DFT results

In experiments on unstrained AgBiO3 (R-3), the volume is 14.81 Å³/atom (diffraction). When ilmenite silver bismuthate (-1.6% isotropic strain within the (0001) plane) is calculated with PBEsol, the volume is 14 Å³ per atom.
We ran rVV10 on rhombohedral ferric bromide (FeBr3) in R-3 and found that its magnetic moment is 0.0 μB per atom.
When PbCr2SiO6 in P4mm (on the lattice of PbCr2GeO6) is calculated with LDA, the calculated band gap is 0.0 eV.
We ran PBEsol on WSiC2 in P3m1 (-1.5% uniaxial strain along [11-20]) and found that its density of states within about 0.4 eV of the Fermi level is 0.334 states/eV per atom, its energy relative to the unstrained cell is 3.002 meV/atom and its uniaxial stress, positive in tension is -5.575 GPa.
We ran PBEsol on orthorhombic FeCoMnNi intermetallic in Pmmm and found that its volume is 10 Å³ per atom.
When hexagonal Zr6AlSiC4 in P-6m2 is calculated with PBEsol, the volume is 15 Å³ per atom.
We ran HSE06@PBE on orthorhombic gallium aluminum selenide GaAlSe3 in Pmn21 and found that its calculated band gap is 1.5 eV.
We ran PBEsol on orthorhombic MnFePtCo5 intermetallic in Pmmm (uniaxial ε_[010] = +2%, ε_⊥ = 0) and found that its density of states within about 0.2 eV of the Fermi level is 1.233 states/eV per atom, its spin polarisation near the Fermi level is -43.39 % and its largest spin moment on one atom is 3.019 μB.
We ran revPBE+D3(BJ) on monoclinic AgCu3As4S4 in Pm (-2% isotropic strain within the (001) plane) and found that its density of states within about 0.4 eV of the Fermi level is 0.095 states/eV per atom.
We ran PBE on orthorhombic silicon dioxide (SiO2) in Ima2 (+0.75% isotropic strain within the (100) plane) (remark: doubtful) and found that its hole mass (harmonic mean over directions) is 4.288 m_e.
When GaAs (F-43m) is measured, the volume is 22.59 Å³/atom (diffraction). When WZ gallium(III) arsenide is calculated with PBEsol, the volume is 23 Å³ per atom.
We ran PBEsol on orthorhombic SbTaO4 in Cmmm and found that its bulk modulus is 161 GPa.
In experiments on HfO2 (phase not stated), the band gap is 5.9 eV. When cubic HfO2 in Fm-3m is calculated with GW (G₀W₀@LDA), the calculated band gap is 5.6 eV.
We ran PBE on tetragonal lead titanium tin oxide Pb2TiSnO6 in P4/mmm and found that its shear modulus (Hill average) is 83.39 GPa, its Young's modulus (Hill average) is 213.0 GPa, its elastic constant C11 is 276.1 GPa, its elastic constant C12 is 102.1 GPa and its elastic constant C13 is 104.5 GPa.
When orthorhombic Hf4CN3 in Cmmm (-0.75% [010] uniaxial strain) is calculated with PET-OMat-S (machine-learned potential), the volume is 12 Å³ per atom.
When PtCuSn2 in Pnnm is calculated with PBE, the longest distance from Pt to its first shell of neighbours is 2.768 Å.
When cubic TiMoCu4 intermetallic in F-43m is calculated with PBEsol, the formation energy is 0.1 eV per atom.
When 1T'-tantalum ditelluride (uniaxial ε_[100] = +2%, ε_⊥ = 0) is calculated with LDA, the density of states within about 0.2 eV of the Fermi level is 0.361 states/eV per atom.
We ran PET-OMat-S (machine-learned potential) on VWN2 in Pmn21 (+1.5% biaxial strain in the (001) plane) and found that its volume is 12 Å³ per atom.
When tetragonal scandium indium aluminum nitride ScIn2AlN4 in P-42m is calculated with MACE-MPA-0+D3(BJ) (machine-learned potential), the elastic constant C44 is 69.88 GPa, the Poisson's ratio (Hill average) is 0.336, the longitudinal speed of sound in a polycrystal is 6.107 km/s, the transverse speed of sound in a polycrystal is 3.036 km/s and the elastic Debye temperature is 422.6 K.
We ran PET-OMAD-S+D3(BJ) (machine-learned potential) on Y2ScGaN4 in Cm and found that its volume is 12 Å³ per atom.
We ran PET-OMat-S (machine-learned potential) on tetragonal ScHfCo2 intermetallic in P4/mmm (P4/mmm ordering, 67% unlike pairs) and found that its formation energy is -0.4 eV per atom.
We ran PBE on a sheet of aluminum gallium selenide AlGa5Se6 and found that its lowest optical phonon at the zone centre (negative if imaginary) is 53.35 cm⁻¹.
We ran PBE on hexagonal Ag2Hg intermetallic in P6/mmm and found that its density of states within about 0.2 eV of the Fermi level is 0.325 states/eV per atom, its shear modulus (Hill average) is 10.37 GPa, its Young's modulus (Hill average) is 29.72 GPa, its elastic constant C11 is 100.5 GPa, its elastic constant C12 is 74.54 GPa and its elastic constant C13 is 43.73 GPa.
When kappa-aluminum oxide (+2% isotropic strain within the (001) plane) is calculated with r2SCAN, the electron effective mass is 0.38 electron masses.
When Sn2C3Si3 in P3m1 is calculated with PET-OMAD-S (machine-learned potential), the formation energy is 1.1 eV per atom.
When Ru5Si3 in P63/mcm (on the lattice of Fe5Si3) is calculated with LDA, the density of states within about 0.4 eV of the Fermi level is 0.698 states/eV per atom.
When monoclinic Zn2GeSiN4 in Pc is calculated with PET-OMat-S (machine-learned potential), the bulk modulus is 176 GPa.
Experimentally, CdSe (F-43m) has a Young's modulus of 53 GPa (film, on GaSb (211)B substrate, nanoindentation). Experimentally, CdSe (P63mc) has a shear modulus of 15.3 GPa. When zinc-blende CdSe in F-43m is calculated with optB86b-vdW, the shear modulus (Hill average) is 13.55 GPa, the Young's modulus (Hill average) is 37.23 GPa, the elastic constant C11 is 59.16 GPa, the elastic constant C12 is 44.19 GPa and the elastic constant C44 is 20.15 GPa.
Experimentally, TiNi (P21/m) has a volume of 13.64 Å³/atom (diffraction). When B2 nickel titanium in Pm-3m is calculated with WC, the volume is 13 Å³ per atom.
We ran PBE+SOC on orthorhombic niobium aluminum boride NbAlB4 in Pmmm (+2.4% isotropic strain within the (100) plane) and found that its density of states within about 0.2 eV of the Fermi level is 0.225 states/eV per atom.
Experiment gives AlN (P63mc) an electronic permittivity of 4.6. We ran PBE on rock salt aluminum nitride and found that its mean electronic relative permittivity is 5.182.